Simulation summary

LDA gives Ag3CuCo2Sn2 (space group Pm) (on the lattice of Ag3CuPd2Sn2) a calculated bandgap of 0.00 eV.
HSE06@PBE gives rhombohedral Y<sub>2</sub>O<sub>3</sub> (space group R-3c) (-0.75% equibiaxial strain in (0001)) a calculated bandgap of 6.20 eV. Experimentally, unstrained Y2O3 (Ia-3) has a band gap of 5.6 eV (approximate value).
HSE06@PBE gives β-TaNO (-2.4% strain applied along the [001] axis) a calculated bandgap of 3.21 eV. Experiment gives unstrained TaNO (P21/c) an optical gap of 2.4 eV (at an unstated temperature, by diffuse reflectance).
GW (G0W0 from PBE) predicts that zinc-blende ZnS (space group F-43m) (+1.5% biaxial strain in the (110) plane) has a calculated bandgap of 3.20 eV. Measurements on unstrained ZnS (β, F-43m) find a band gap of 3.6 eV (0 K).